DFT results

Calculations on trigonal MoPt2Se5Te (space group P3m1) with r2SCAN+rVV10 (remark: without LO-TO splitting) yield a highest optical phonon frequency at Γ of 256 1/cm. With r2SCAN+D3(BJ)-ATM, we obtain for tetragonal SiO2 (space group I4_1/amd) (started as I41/amd) (remark: without LO-TO splitting) a highest optical phonon frequency at Γ of 1264 1/cm. Measurements on SiO2 (P42/mnm) find a highest zone-centre phonon of 966.2 cm⁻¹ (Raman). Calculations on hexagonal Pt-Pd compound Pt7Pd2 (space group P-62m) with HSE06 (remark: without LO-TO splitting) yield a highest optical phonon frequency at Γ of 190 1/cm. With r2SCAN, we obtain for hexagonal UCuSb (uranium copper antimonide) (space group P6_3/mmc) (remark: doubtful: this method may have relaxed the cell to another structure than the given one; without LO-TO splitting) a highest optical phonon frequency at Γ of 135 1/cm. With SevenNet-0 (machine-learned potential), we obtain for tetragonal PbLaN (lead lanthanum nitride) (space group P4/nmm) (remark: without LO-TO splitting) a highest optical phonon frequency at Γ of 454 1/cm. Calculations on trigonal Zr3Ta2AlC2 (zirconium tantalum aluminum carbide) (space group P3m1) with PBEsol (remark: without LO-TO splitting) yield a highest optical phonon frequency at Γ of 641 1/cm. Calculations on rhombohedral CsInBr3 (cesium indium bromide) (space group R-3) with SevenNet-l3i5 (machine-learned potential) (remark: without LO-TO splitting) yield a highest optical phonon frequency at Γ of 144 1/cm. With r2SCAN+D3(BJ), we obtain for monoclinic C6Br4S4 (space group P2_1/c) (remark: without LO-TO splitting) a highest optical phonon frequency at Γ of 1591 1/cm.